Simulation summary

With DFT (PBE), we obtain for a two-dimensional crystal of Ta2PdS6 a work function φ of 5.44 eV.

With DFT (PBEsol), we obtain for a (110) film of HfCo (about 9 Å thick, with Ga for the outermost Hf) a work function φ of 4.66 eV.

With DFT (PBE), we obtain for a sheet of TiSnSe4 (P2/m) (4 layers) a work function φ of 5.70 eV.

Calculations on the (001) facet of ZrPtSi (Pnma, #62) (15.1 Å thick layer) with rev-vdW-DF2 yield a work function φ of 4.18 eV.

Calculations on the (010) facet of Ni3AgZn4 (Cmmm, #65) (12.0 Å thick layer) with DFT (PBE) yield a work function φ of 4.45 eV.

Calculations on the (10-11) facet of TiCo6Ge6 (P6/mmm, #191) (7.6 Å thick layer) with DFT (r2SCAN) yield a work function φ of 4.94 eV.

Calculations on the (11-20) surface of Na2LiSbO4 (P-6m2) (9.0 Å film) with DFT (PBE) yield a work function φ of 4.56 eV.

Calculations on the (11-20) surface of delafossite PdCoO2 (R-3m) (5.6 Å film) with DFT-LDA yield a work function φ of 5.07 eV. When PdCoO2 (R-3m) is measured, the work function is 7.8 eV (single crystal, (0001) face, scanning tunnelling microscopy).

With DFT (PBE), we obtain for the (110) surface of ZrTiSi4 (F222) (4.3 Å film) a work function φ of 3.65 eV.

Calculations on the (001) surface of β-SbO2 (C2/c) (6.5 Å film) with DFT (PBEsol) yield a work function φ of 5.19 eV.

Calculations on the (100) surface of rutile VO2 (P42/mnm) (4.5 Å film) with PW91 yield a work function φ of 5.42 eV. When VO2 (P21/c) is measured, the work function is 4.81 eV.

With DFT (PBE), we obtain for a neutral Bi-on-Te antisite (site 2 of 6) in a sheet of Bi3SbTe6 (20-atom cell) (remark: doubtful) a work function φ of 4.83 eV.

With r2SCAN+D3(BJ), we obtain for the (110) surface of TaNbC2 (P4/mmm) (8.9 Å film) a work function φ of 3.45 eV.

Calculations on the (0001) facet of hexagonal TaSi2 (4.4 Å thick layer) with DFT-LDA yield a work function φ of 4.56 eV. Experimentally, TaSi2 (P6222) has a work function of 4.71 eV (298 K).

Calculations on a (001) thin film of NbH (t ≈ 8 Å, outermost H atoms replaced with Cl) with DFT (PBEsol) yield a work function φ of 4.15 eV.

Calculations on the (010) surface of NiAgCu2 (P21/m) (4.0 Å film) with r2SCAN+rVV10 yield a work function φ of 4.42 eV.

Calculations on the (11-20) surface of Ta2BP (R-3m) (5.0 Å film) with DFT (PBE) yield a work function φ of 4.21 eV.

Calculations on the (11-20) surface of YSc (P-6m2) (10.3 Å film) with DFT (PBE) yield a work function φ of 2.22 eV.

Calculations on the (110) facet of MoOS (F-43m, #216) (7.8 Å thick layer) with DFT (PBE) yield a work function φ of 4.99 eV.

Calculations on the (010) facet of PtNiGeSi (P21/m, #11) (7.2 Å thick layer) with DFT (PBEsol) yield a work function φ of 4.80 eV.

Calculations on the (100) facet of CoB (Pnma, #62) (10.2 Å thick layer) with revPBE yield a work function φ of 3.72 eV.

With DFT (PBE), we obtain for a (110) thin film of SiO2 (t ≈ 12 Å, outermost O atoms replaced with S) a work function φ of 3.95 eV.

Calculations on a (100) thin film of NbAsP (slab thickness of about 8 Å, surface indexed in the ordered cell) with DFT-LDA (remark: doubtful) yield a work function φ of 3.89 eV.

With DFT-LDA, we obtain for the (10-10) facet of AgNiSn2 (P-3m1, #164) (7.2 Å thick layer) a work function φ of 4.22 eV.

Calculations on the (010) surface of PtPdGeSi (P21/m) (3.6 Å film) with DFT (PBE) yield a work function φ of 4.77 eV.

Calculations on a (111) thin film of Ag3Au (around 9 Å in thickness) with revPBE yield a work function φ of 4.44 eV.

Calculations on the (001) surface of HfPdSi (Pnma) (7.6 Å film) with DFT (PBE) yield a work function φ of 3.88 eV.

Calculations on the (010) facet of IrAl3 (C2/m, #12) (4.4 Å thick layer) with DFT (PBEsol) yield a work function φ of 4.56 eV.

With optB88-vdW, we obtain for the (100) surface of TaW5 (P2/m) (10.9 Å film) a work function φ of 4.32 eV.

Calculations on the (001) facet of NiSi (Pmmn, #59) (9.4 Å thick layer) with DFT (PBEsol) yield a work function φ of 4.57 eV. In experiments on NiSi (Pnma), the work function is 4.82 eV.

With DFT (r2SCAN), we obtain for the (100) facet of In3NAs2 (I-4m2, #119) (8.1 Å thick layer) a work function φ of 4.81 eV.

With DFT-LDA, we obtain for the (111) facet of face-centered cubic Au (7.2 Å thick layer) a work function φ of 5.61 eV. In the lab, it shows a work function of 5.503 eV (fcc, (111) face, 30 K, laser ARPES).